Calculated properties

According to DFT (PBEsol), CsSnClI2 in Pmmm has a polycrystalline transverse sound velocity of 1.290 km/s and a Debye characteristic temperature from elastic data of 125.3 K.

At the r2SCAN+rVV10 level, Sn2InTaO6 in #123 shows a calculated Eg (direct) of 2.079 eV.

At the mBJ level, Na3SbSeS3 in #160 (-0.75% isotropic strain within the (0001) plane) shows a hole effective mass mh* harmonically averaged over directions of 1.161 mₑ.

According to PET-OMat-S (machine-learned potential), Li4AsCl in #166 has a bulk modulus of 19 GPa.

According to r2SCAN meta-GGA, ordered NiSn0.25Si0.75 in #146 has an average DOS within approximately ±0.2 eV of the Fermi level of 0.383 states/eV per atom.

According to PET-OMAD-S (machine-learned potential), Nb5Si3 in #193 (under 4 GPa) has an atomic volume of 15.6 Å³ per atom. In the lab, Nb5Si3 (I4/mcm) at ambient pressure shows a volume of 15.91 Å³/atom (diffraction).

At the DFT-LDA level, Se in #152 shows an atomic volume of 22.9 Å³ per atom. When Se (P3121) is measured, the volume is 26.10 Å³/atom (diffraction).

At the DFT (PBEsol) level, CrTiNbN3 in #164 (+2.4% strain applied along the [0001] axis) shows an atomic volume of 9.5 Å³ per atom.

At the MACE-MPA-0+D3(BJ) (machine-learned potential) level, Cu2ZnSnS4 in #121 shows an atomic volume of 19.6 Å³ per atom. As measured, Cu2ZnSnS4 (I-4) has a volume of 20.02 Å³/atom (293 K, diffraction).

According to TPSS, ordered EuS0.5Te0.5 in #123 has a calculated energy gap of 0.00 eV.

At the DFT (PBEsol) level, SrBaTi2O6 in #123 shows a heat of formation of -3.25 eV per atom.

At the PET-OMat-S (machine-learned potential) level, Cd3Zn3S5Se in #156 (+1% strain applied along the [11-20] axis) shows an E_strained − E_unstrained of 0.456 meV atom⁻¹ and an applied uniaxial stress (σ > 0 for tension) of 0.610 GPa.

At the SevenNet-l3i5 (machine-learned potential) level, ordered Hf0.8Ti0.2C in #166 shows a bulk modulus of 242 GPa.

At the MACE-MPA-0 (machine-learned potential) level, HfSnNO in #160 (remark: without LO-TO splitting) shows a highest phonon wavenumber at q = 0 (without LO–TO splitting) of 463 cm⁻¹.

According to PET-OMAD-S (machine-learned potential), ScTaZnAs in Pmmn has an atomic volume of 18.2 Å³ per atom.

At the DFT (PBEsol) level, RuCoPtNi in #47 (with the lattice vectors of FeCoPtNi) (remark: doubtful) shows a magnetization M of 0.57 μB per atom.

At the PET-OMat-S+D3(BJ) (machine-learned potential) level, Sc2AlN3 in #139 (-1.2% isotropic strain within the (110) plane) (remark: without LO-TO splitting) shows a highest phonon wavenumber at q = 0 (without LO–TO splitting) of 752 cm⁻¹.

At the PET-OMAD-S (machine-learned potential) level, Al2O3 in #160 (-2% isotropic strain within the (0001) plane) shows an E_strained − E_unstrained of 13.99 meV atom⁻¹ and an average of the two in-plane principal stresses (tension taken as positive) of -12.77 GPa.

At the PBE+U level, SrScCrO4 in #62 shows a magnetization M of 0.00 μB per atom.

According to DFT (PBE), SnZnO2 in P-4m2 has a heat of formation of -1.06 eV per atom.

According to r2SCAN+rVV10, PbGeO2 in #129 has a hole effective mass mh* harmonically averaged over directions of 1.362 mₑ.

According to DFT (PBEsol), CdHgSTe in R3m (+1.5% shear strain between [1-100] and [0001]) has a mean NN distance of 2.601 Å, a shortest Te–neighbor distance in the first coordination shell of 2.763 Å and a distance from tellurium to the furthest atom in its first coordination sphere of 2.815 Å.

At the PBE+D3(BJ) level, GaAlB2N4 in #187 (remark: without LO-TO splitting) shows a highest phonon wavenumber at q = 0 (without LO–TO splitting) of 1171 cm⁻¹.

According to DFT (PBEsol), FeCo3 in #221 has a ρ of 9.141 g cm⁻³, a mean NN distance of 2.463 Å, a unit-cell edge length a of 3.483 Å and a shortest Co nearest-neighbor distance of 2.463 Å.